Calculated properties

ordered Cd0.5Hg0.5S0.5Se0.5 (space group #25), +3.6% biaxial strain in the (001) plane, other dimensions held / PBE / strain energy: 20.18 meV atom⁻¹ / mean in-plane stress (negative in compression): 3.064 GPa
ZrSiGe2 (space group #156) / LDA / average volume per atom: 24.7 Å³ per atom
Cs2SnI6 (space group Fm-3m) / HSE06+D3(BJ) / theoretical bandgap energy: 0.74 eV
ZrSi2O6 (space group C222), -3% uniaxial strain along [010] / HSE06@PBE / theoretical E_g (direct): 6.948 eV
FeAlNAs (space group #156) / LDA (remark: not the ground state) / theoretical bandgap energy: 0.00 eV
AuAg2Pd3 (space group #38) / WC / average volume per atom: 15.8 Å³ per atom
InAgO (space group #67) / SCAN / density of states within about 0.4 eV of the Fermi energy: 0.116 states/eV per atom
In6TeO12 (space group #148) / PBEsol / ρ: 7.132 g/cm3 / mean nearest-neighbor separation: 2.033 Å / lattice parameter a: 9.485 Å / cell parameter along the c axis: 9.042 Å / average distance from the Te site to its 6 nearest neighbors: 1.949 Å [lab value: a = 9.441, c = 8.994 Å (powder, cell quoted from ICSD 245526)]
Li10Ca3Fe2 (space group #194) / PBE / lattice parameter a: 9.851 Å / cell parameter along the c axis: 7.814 Å
PbWS2Se2 (space group #10), +1.6% uniaxial strain along [001] / LDA (remark: doubtful) / density of states within about 0.2 eV of the Fermi energy: 0.373 states/eV per atom
PtZrTiS6, two-dimensional structure, +0.75% biaxial strain in its plane / GLLB-SC / harmonic average of the effective mass of holes over crystal directions: 0.455 m_0
RuIrNi2Al5 (space group #25) / PET-OMat-S (machine-learned potential) / lowest zone-center optical phonon frequency (negative if imaginary): -143.1 1/cm